Computed values

Crystal & Space group & System & Functional & Remark & Result & expt. \\
\hline
Sn$_{13}$Pd$_{4}$Ca$_{3}$ & No. 223 & slab: large & DFT-r2SCAN & +0.85 eV on another face & E$_{ads}$(H) − E$_{ads}$(CO) (r²SCAN) 1.13 eV & - \\
HfMgAc$_{2}$S$_{6}$ (10-2) surface & No. 14 & - & r²SCAN+rVV10 & - & surface energy 0.92 J m⁻² & - \\
LaPaO4 & I41/amd & - & DFT-HSE06 & - & calculated minimum direct energy gap 4.66 eV; energy above the convex hull of competing phases 39 meV/atom & - \\
alumotantite (TaAlO$_{4}$) & - & - & DFT-r2SCAN & - & B$_{0}$ 265 GPa & - \\
HfMgN$_{2}$ & No. 141 & - & DFT-HSE06 & - & calculated band gap 1.76 eV & - \\
SnZn$_{26}$Te$_{27}$ (01-12) surface & No. 156 & - & r²SCAN+rVV10 & may be polar & surface energy 0.48 J m⁻² & - \\
BeSiN$_{2}$ & No. 26 & - & DFT-HSE06 & without LO-TO splitting & highest-frequency Γ mode without LO–TO splitting 910 1/cm & - \\
CrHf$_{3}$C$_{3}$ & No. 8 & neutral C monovacancy, μ_C at the C-rich limit & DFT-r2SCAN & - & formation enthalpy 2.09 eV & - \\
In$_{3}$Cu$_{2}$ & No. 164 & - & DFT-r2SCAN & - & density 8.13 g/cm³; energy above the convex hull of competing phases 85 meV/atom; cohesive energy 2.98 eV/atom; DOS at the Fermi level 0.35 per eV per atom & - \\
ZrP2 & P4/nmm & - & DFT-r2SCAN & - & mean atomic volume 16.9 A^3/atom & ZrP2 (Pnma): volume = 16.69 Å³/atom (diffraction) \\
In$_{3}$Pt$_{2}$ (11-20) surface & No. 164 & - & DFT-r2SCAN & - & WF 4.50 eV & - \\
GaCl$_{3}$ & No. 162 & - & r²SCAN+rVV10 & - & mean atomic volume 23.0 A^3/atom & GaCl3 (C2/m): volume = 29.31 Å³/atom (diffraction) \\
MgAc$_{2}$SiN$_{4}$ & No. 152 & - & DFT-r2SCAN & - & ΔH$_{f}$ -1.41 eV/atom & - \\
Ac$_{2}$GdKO$_{4}$I$_{2}$ & No. 123 & - & r²SCAN+rVV10 & - & density 6.61 g/cm³; energy above the convex hull of competing phases 84 meV/atom; cohesive energy 5.74 eV/atom & - \\
WNb$_{11}$Ga$_{3}$MnO$_{36}$ & No. 1 & - & DFT-r2SCAN & - & shear elastic modulus 57 GPa; E-modulus 144 GPa & - \\
Pd$_{4}$Ni$_{5}$ & No. 12 & - & DFT-r2SCAN & - & largest atomic magnetic moment 1.04 μ_B; saturation magnetization 0.58 T; absolute DOS spin polarization at E$_{F}$ 67 %; lowest energy among non-FM spin configurations, referenced to FM 10 meV per magnetic atom & - \\